Calculations on Rh₂LaSi₂N [#139] with SevenNet-l3i5 (machine-learned potential) yield a ΔE_f of -1.09 eV per atom.
With LDA, we obtain for GeBiSe [#12] (remark: doubtful: it includes the strain energy of another functional's geometry) a ΔE_f of -0.02 eV per atom.
With vdW-DF, we obtain for AlV₂C MAX phase (remark: doubtful: it includes the strain energy of another functional's geometry) a ΔE_f of -0.55 eV per atom. Experimentally, it has a formation enthalpy of -188 kJ/mol (give or take 0.037, at 298 K, from a reaction's equilibrium temperature).
Calculations on rocksalt NbC with RPA@r2SCAN yield a ΔE_f of -0.65 eV per atom. As measured, it has a formation enthalpy of -33.6 kcal/mol (cubic).